Calculated properties

In2Al5P3As4 (R3m), -4.5% uniaxial strain along [0001] by PBEsol => cell volume per atom 22.6 A^3/atom
ScSeO (Cmce) by HSE06 => cell volume per atom 15.4 A^3/atom
Sn5S2Se2Te (R3m) by PET-MAD-S 1.6 (machine-learned potential) => cell volume per atom 27.8 A^3/atom
KBaBiI6 (P312) by MACE-MPA-0 (machine-learned potential) => cell volume per atom 53.3 A^3/atom
cubic AlAs, +0.75% equibiaxial strain in (001) by PET-OMat-S (machine-learned potential) => cell volume per atom 23.7 A^3/atom; vs expt.: unstrained AlAs (F-43m): volume = 22.67 Å³/atom (diffraction)
RbYIn2I6 (R3) by r2SCAN => cell volume per atom 48.3 A^3/atom
MgCd2HgSeTe3 (Cm) by r2SCAN-L => cell volume per atom 33.5 A^3/atom
I (P2/c), +2% equibiaxial strain in (001) by rVV10 => cell volume per atom 42.9 A^3/atom; vs expt.: unstrained I (Cmce): volume = 41.15 Å³/atom (100 K, diffraction)
CdSnS2 (P4/mmm) by vdW-DF-cx => cell volume per atom 21.8 A^3/atom
LuIn2GaN4 (P3m1) by PET-MAD-S 1.6 (machine-learned potential) => cell volume per atom 14.8 A^3/atom
Ru3RhSn8 (P422) by MACE-MPA-0 (machine-learned potential) => cell volume per atom 19.9 A^3/atom
HfZrS4 (P-3m1), superlattice with 1/1 periodicity by vdW-DF3-opt2 => cell volume per atom 22.1 A^3/atom